Calculated properties

formula & space group & case & lab value & theory & volume [Å³ per atom] \\
\hline
Sr₂BiNbO₆ & P4/mmm, tetragonal & - & - & DFT-PBE & 15.6 \\
ordered RuSi₀.₂₅Ge₀.₇₅ & Pm, monoclinic & at 6 GPa & - & DFT-PBE & 14.4 \\
In₃Al₄NAs₆ & R3m, rhombohedral & - & - & DFT (r2SCAN) & 23.3 \\
HfTi2Nb3N6 & C2/m & +1% uniaxial strain along [001] & - & SevenNet-0 (machine-learned potential) & 10.8 \\
Al2PAs & R3m & -2.4% biaxial strain in the (0001) plane & - & GFN1-xTB (tight binding) & 20.7 \\
Co₃Pt₂Cu₃ & P4mm, tetragonal & -3% biaxial strain in the (001) plane & - & DFT-PBEsol & 11.8 \\
InGa₃Se₃S & P3m1, trigonal & - & - & PBE+D3(BJ) & 24.8 \\
Hg₄SSe₂Te & Pm, monoclinic & - & - & PET-OMat-S (machine-learned potential) & 31.3 \\
fcc tantalum & - & - & Ta (P-421m): volume = 18.44 Å³/atom (295 K, diffraction) & DFT-PBE & 18.8 \\
ordered Hf₀.₅Ti₀.₅N & P4/mmm, tetragonal & -0.5% biaxial strain in the (100) plane & - & PET-OMat-S (machine-learned potential) & 10.7 \\
InGaTlSb₃ & Imm2, orthorhombic & - & - & PET-MAD-S 1.6 (machine-learned potential) & 33.7 \\
magnesium silicon nitride & R3m, rhombohedral & +3% biaxial strain in the (0001) plane & - & DFT-PBE & 11.6 \\
Zr₃MoSi₄ & Pm, monoclinic & - & - & DFT-PBE & 16.8 \\
β-indium monoselenide & P6₃/mmc, hexagonal & - & - & PBE+D3(BJ) & 29.5 \\
HgV₂P₄O₁₄ & P-1, triclinic & -2% biaxial strain in the (010) plane & unstrained HgV2P4O14 (P-1): volume = 12.29 Å³/atom (diffraction) & SevenNet-l3i5 (machine-learned potential) & 12.8 \\
delta-molybdenum mononitride & P6₃mc, hexagonal & - & volume = 10.01 Å³/atom (diffraction) & DFT-PBEsol & 9.8 \\